Fe2VAl (Fm-3m): theory against experiment

Lattice thermal conductivity at 300 K
- measured: 22.8 W/(m K) (thermal conductivity, polycrystal, 300 K, less the electrons' part, measured total less the Wiedemann-Franz part)
- measured: 26 W/(m K) (thermal conductivity, polycrystal, 300 K, less the electrons' part, laser flash and 3-omega)
- measured: 27 W/(m K) (thermal conductivity, 298 K)
- calculated, Boltzmann equation in r²SCAN: 89.46 W/(m K)
- calculated, r²SCAN: 90 W/(m K)
- calculated, Boltzmann equation in the hybrid HSE06: 104.8 W/(m K)
- calculated, Boltzmann equation in PET-MAD, on a structure that the potential relaxed and DFT didn't, by the Boltzmann equation in a learned potential: 77.75 W/(m K)

Lattice constant a
- measured: 5.761 Å (L2_1)
- calculated, r²SCAN: 5.658 Å
- calculated, GGA-PBEsol: 5.64 Å
- calculated, GGA-PBE: 5.701 Å